First-principles data

According to HSE06@PBE, NbNO (space group I41md) has a computed lowest direct bandgap of 2.804 eV. As measured, NbNO (P21/c) has a band gap of 2.1 eV (film).
At the GGA-PBEsol level, the (001) surface plane of γ-CuTi (film thickness 5.9 Å) shows a workfunction of 4.19 eV.
According to PBEsol+D3(BJ), a sheet of Sb2Se3 (space group Pnma) (1 layer) (remark: doubtful: it includes the strain energy of another functional's geometry) has a formation energy of -0.04 eV per atom.
According to BLYP, the (010) surface plane of AgAu2Pt3 (space group Amm2) (film thickness 8.3 Å) (remark: doubtful) has a N(E) within ~0.2 eV of EF of 0.662 states/eV per atom.
According to PBE+U, a neutral Ba vacancy defect in Ti2SrBaO6 (space group P4mm) (supercell size: 40 atoms) (remark: doubtful: the moment doesn't fit the electron count, so bands are partly filled on this k-mesh) has a total magnetization of the cell of 0.715 μ_B and a largest atomic spin magnetic moment of 0.055 μ_B.
At the GGA-PBEsol level, the (11-20) surface plane of HfSiC2 (space group P3m1) (film thickness 6.6 Å) shows a mean distance to the closest neighbouring atom of 1.928 Å, an extent of the slab's atomic coordinates along the surface normal of 5.335 Å and a shortest interatomic distance d_min of 1.785 Å.
According to GGA-PBEsol, Al-site Zn (site 3 of 3) in GaAl3O6 (space group R3) (1/12 substitution) has a total magnetization of the cell of 0.999 μ_B and a largest atomic spin magnetic moment of 0.116 μ_B.
At the r²SCAN level, a (11-20) surface slab of NbSiC2 (about 8 Å thick, with tantalum in place of the outermost niobium) shows a total density of states (TDOS) at EF of 0.249 states/eV per atom.
According to r2SCAN+D3(BJ), a neutral In vacancy defect (site 2 of 2) in gamma-InSe (28-atom supercell, In-rich conditions) (remark: doubtful) has a formation enthalpy of 2.74 eV.
At the GGA-PBE level, an isolated sheet of NbO2 (space group P63/mmc) (layer count 2) shows a computed E_gap of 0.00 eV. In the lab, bulk NbO2 (I41/a) shows a band gap of 0.88 eV.
At the r²SCAN level, the (100) surface of TiWGe2Si2 (space group C2) (6.2 Å film) shows a N(E) within ~0.2 eV of EF of 0.644 states/eV per atom.
At the GGA-PBEsol level, In5P4Sb (space group R3m) (remark: without LO-TO splitting) shows a highest-frequency Γ mode without LO–TO splitting of 319 cm^-1.
According to GGA-PBE, Nb2TaGe6 (space group C222) has a N(E) within ~0.4 eV of EF of 0.344 states/eV per atom.
At the GGA-PBEsol level, epsilon-FeSi (remark: doubtful: the gap is so narrow that the bands may be crossed or inverted) shows a computed lowest direct bandgap of 0.166 eV. Experiment gives it a smallest direct gap of 0.08 eV (single crystal, 4.2 K, infrared reflectivity and THz spectroscopy).
According to GGA-PBE, TiCoLi2O4 (space group C2/m) (remark: doubtful) has a magnetic moment per atom of 0.38 μ_B/atom.
According to r²SCAN, chalcopyrite InCuSe2 (remark: doubtful: it includes the strain energy of another functional's geometry) has a formation energy of -0.56 eV per atom. When it is measured, the formation enthalpy is -200 kJ/mol, or -0.52 eV/atom.